DFT results

[MACE-MPA-0 (machine-learned potential)] Ru2PSb (space group Pmn2_1), neutral P vacancy defect, 32-atom supercell, elemental reference states: formation energy = 3.11 eV
[PBEsol+D3] RbMgBO3 (space group P6_3/mmc): calculated widest gap near the Fermi level = 4.033 eV, calculated gap between filled and empty levels = 4.033 eV
[DFT (PBEsol)] SrCaSi(001) (space group Pnma), t_film = 4.5 Å: ionization energy = 2.11 eV
[r2SCAN meta-GGA] SnGeS2 (space group Cm), (010) surface, 5.8 Å film (remark: doubtful: it includes the strain energy of another functional's geometry): surface energy = 0.28 J/m2
[DFT (PBE)] LaScSi(100) (space group I4/mmm), t_film = 4.3 Å: surface energy = 0.99 J/m2
[TPSS] Sb2SeTe2, substitutional P impurity at the Se site in a sheet, P doping level: 25% (remark: doubtful): work function = 4.98 eV
[r2SCAN meta-GGA] AuSn4, (001) film, about 10 Å thick: density of states within about 0.2 eV of the Fermi level = 0.434 states/eV per atom
[rVV10] VCrP2Se8 (space group C2): volume = 24.2 Å³/atom
[DFT (PBEsol)] hafnium zirconate (HfZrO4) (space group Pc), neutral O vacancy defect (site 1 of 4), 24-atom supercell, elemental reference states: formation energy = 6.45 eV
[rVV10] SnGe3S2Se2 (space group Pm): lattice constant a = 4.504 Å, lattice constant b = 7.827 Å, lattice constant c = 11.15 Å, density = 4.718 g/cm³, mean distance to the nearest neighbour = 2.548 Å, β of the conventional cell = 90.64 °
[HSE06@PBE] alpha-stannous selenide (space group Pnma), two-dimensional crystal, thickness of 2 layers: ionization energy = 4.62 eV; vs experimental value: SnSe (orthorhombic (GeS-type, Pnma)): ionisation energy = 4.92 eV ((100) face, XPS secondary cut-off)
[DFT (PBEsol)] Li3Ga2(0001) (space group R-3m), t_film = 9.2 Å: work function = 4.29 eV
[RPBE] orthorhombic platinum monosilicide(010), t_film = 3.6 Å: work function = 4.91 eV; vs experimental value: PtSi (Pnma): work function = 5.4 eV (approximate mid-value of reported values)
[HSE06@PBE] Ge2SiC3 (space group Cm), neutral Si-on-C antisite (site 3 of 3), 36-atom cell: calculated widest gap near the Fermi level = 0.761 eV, calculated gap between filled and empty levels = 0.761 eV
[DFT (PBE)] Sn4As3 (space group R-3m), (10-11) surface, 3.6 Å film: mean distance to the nearest neighbour = 2.697 Å, distance between the film's outermost nuclei = 2.513 Å, shortest distance between two atoms = 2.660 Å
[DFT (PBE)] SnGeSi6O16 (space group C2/m): formation energy = -2.29 eV/atom